Calculated properties

Task: estimate the GW (G0W0@PBEsol) result for demicheleite-(Br) (BiSBr).
Answer: calculated smallest direct gap 2.754 eV
As measured, BiSBr (Pnma) has a smallest direct gap of 2.03 eV (film, photothermal deflection spectroscopy).

Q: What does HSE give for NaAg3HfTe4 (P-43m) ([001] axis strained by +2.4%, remaining dimensions unchanged)?
A: The calculated band gap is 2.3 eV.

Q: What does GGA-PBEsol give for Nb2GaC MAX phase (P63/mmc) (+1% uniaxial strain along [0001], other dimensions held)?
A: The density of states within about 0.2 eV of the Fermi level is 0.428 states/eV per atom, the energy relative to the unstrained cell is 1.330 meV/atom and the uniaxial stress, positive in tension is 2.874 GPa.

Q: What does rVV10 give for MnGa4 (Im-3m) (remark: not the ground state)?
A: The magnetic moment is 0.1 μB per atom.

Task: estimate the GGA-PBEsol result for Sr2Pd4As3Pb (P-4m2) (under biaxial strain of -2.25% in the (110) plane).
Answer: calculated band gap 0.0 eV

Task: estimate the GGA-PBEsol result for Ir2P3N (P21).
Answer: electron effective mass 1.43 electron masses

Task: estimate the HSE06+D3(BJ) result for GaAs3Sb4Se4Te8 (Pm) (remark: doubtful: it includes the strain energy of another functional's geometry).
Answer: formation energy -0.1 eV per atom

Task: estimate the GGA-PBEsol result for CoRu5Sn6 (C2/m) (under biaxial strain of -2.4% in the (001) plane).
Answer: longest distance from Ru to its first shell of neighbours 2.902 Å and strain normal to the (001) plane 3.194 %

Q: What does r2SCAN+SOC give for Cu9Zn2Ge (P4/mmm)?
A: The density of states within about 0.4 eV of the Fermi level is 0.261 states/eV per atom.

Q: What does rVV10 give for C4H10N4O2 (P21/c) (remark: doubtful)?
A: The electron effective mass is 2.73 electron masses.

Task: estimate the HSE06+BSE result for hexagonal Be3N2 (under biaxial strain of -1.5% in the (0001) plane).
Answer: refractive index at 589 nm with excitons 2.207

Task: estimate the GGA-PBEsol result for Sr2AlBiO6 (I4/m) (remark: doubtful).
Answer: hole mass (harmonic mean over directions) 1.653 m_e